Computed values

When cubic ZrPtNi4 [F-43m, cubic] (under 2.5 GPa) is calculated with HSE, the theoretical band gap Eg is 0.00 eV.
When cubic Pt6Al2B [Fm-3m, cubic] is calculated with GGA-PBEsol, the theoretical band gap Eg is 0.00 eV.
In experiments on unstrained ZnS (zinc blende, F-43m), the band gap is 3.68 eV (direct, bulk). When zincblende ZnS ((111) biaxial strain, ε = -3%) is calculated with HSE, the theoretical band gap Eg is 3.41 eV.
We ran PBE0+SOC on tetragonal ordered Cd0.2Hg0.8Se [I-4m2, tetragonal] and found that its theoretical band gap Eg is 0.50 eV.
When trigonal FrLi3S2 [P-3m1, trigonal] is calculated with PBEsol0, the theoretical band gap Eg is 4.07 eV.
When FeSi4 [Fmmm] is calculated with HSE12, the theoretical band gap Eg is 0.00 eV.
We ran HSE on trigonal Na2ThAs2 [P-3m1, trigonal] and found that its theoretical band gap Eg is 1.78 eV.
Experimentally, unstrained BeO (P63mc) has a band gap of 10.6 eV. We ran r2SCAN+rVV10 on β-BeO ((110) biaxial strain, ε = +2%) and found that its theoretical band gap Eg is 7.67 eV.
We ran GW (G0W0@HSE06) on trigonal BeZn2S3 [P3m1, trigonal] (under 1 GPa) and found that its theoretical band gap Eg is 4.60 eV.
When tetragonal HfTiSi2S8 [I-4m2, tetragonal] is calculated with GGA-PBEsol, the theoretical band gap Eg is 0.90 eV.
We ran HSE on Mg2La2Pd [I4/mmm] (-1.5% biaxial strain in the (001) plane) and found that its theoretical band gap Eg is 0.00 eV.
We ran HSE on trigonal BaCaAu2Ag2 [P-3m1, trigonal] (under 4 GPa) and found that its theoretical band gap Eg is 0.00 eV.
When rhombohedral ScAuTe2 [R-3m, rhombohedral] is calculated with HSE, the theoretical band gap Eg is 1.11 eV.
We ran DFT-LDA on rhombohedral SnCdS2 [R-3m, rhombohedral] (in the SnHgS2 lattice) (remark: doubtful: it relaxed to a cell whose proportions differ from the given one's by over 8%) and found that its theoretical band gap Eg is 0.00 eV.
We ran HSE12s+SOC on tetragonal SrAuLiSi2 [I-4m2, tetragonal] and found that its theoretical band gap Eg is 0.00 eV.
Experiment gives AgGa0.5In0.5Te2 (alloy, I-42d) a band gap of 1.14 eV (film, optical absorption). We ran HSE on tetragonal Ag2InGaTe4 [I-42m, tetragonal] and found that its theoretical band gap Eg is 0.62 eV.
When unstrained CuGaO2 (R-3m) is measured, the band gap is 2.55 eV (powder, optical absorption). When delafossite CuGaO2 [R-3m] (-0.5% biaxial strain in the (10-10) plane) is calculated with GW (G0W0@PBEsol), the theoretical band gap Eg is 2.19 eV.
Experiment gives unstrained GaSb (F-43m) a band gap of 0.67 eV (298 K). We ran AM05 on GaSb (+0.75% [110]/[001] shear strain) and found that its theoretical band gap Eg is 0.00 eV.
When orthorhombic Zn4SnS3Se2 [Imm2, orthorhombic] is calculated with HSE, the theoretical band gap Eg is 0.00 eV.
We ran DD-RSH-CAM on orthorhombic SbSF [Pnma, orthorhombic] and found that its theoretical band gap Eg is 2.42 eV.
We ran HSE on triclinic CuPbAsO4 [P-1, triclinic] and found that its theoretical band gap Eg is 3.29 eV.
When monoclinic Cd4MgZnSe5Te [Cm, monoclinic] is calculated with HSE, the theoretical band gap Eg is 1.65 eV.
When orthorhombic MoCu [Pmma, orthorhombic] (in the MoPt lattice) is calculated with HSE, the theoretical band gap Eg is 0.00 eV.
We ran HSE on BaGe2Br6 [C2/m] and found that its theoretical band gap Eg is 3.11 eV.
When Ba2MgS2Br2 [I4/mmm] (+2% biaxial strain in the (100) plane) is calculated with r2SCANh, the theoretical band gap Eg is 3.45 eV.
We ran HSE on In3Ga3N4As2 [P3m1] and found that its theoretical band gap Eg is 0.00 eV.
As measured, LaAgSb2 (P4/nmm) has a band gap of 0 eV (a metal, no gap). We ran mBEEF on tetragonal LaAgSb2 [P4/nmm, tetragonal] and found that its theoretical band gap Eg is 0.00 eV.
We ran HSE on orthorhombic Sc9Hf2Zr [Immm, orthorhombic] (uniaxial ε_[010] = -2.25%, ε⊥ = 0) and found that its theoretical band gap Eg is 0.00 eV.
In experiments on GeAs2 (Pbam), the band gap is 1.06 eV. When GeAs2 [Pa-3] is calculated with WC, the theoretical band gap Eg is 0.00 eV.
In the lab, CuAl2 (CuAl2 type, I4/mcm) shows a band gap of 0 eV (a metal, no gap). We ran HSE on monoclinic CuAl2 [P2/m, monoclinic] and found that its theoretical band gap Eg is 0.00 eV.
Measurements on RuS2 (Pa-3) find a band gap of 1.4 eV. We ran HSE on orthorhombic RuS2 [Pnnm, orthorhombic] and found that its theoretical band gap Eg is 1.95 eV.
When orthorhombic PdNi2AgSn2 [Cmmm, orthorhombic] ((100) biaxial strain, ε = +2.4%) is calculated with HSE, the theoretical band gap Eg is 0.00 eV.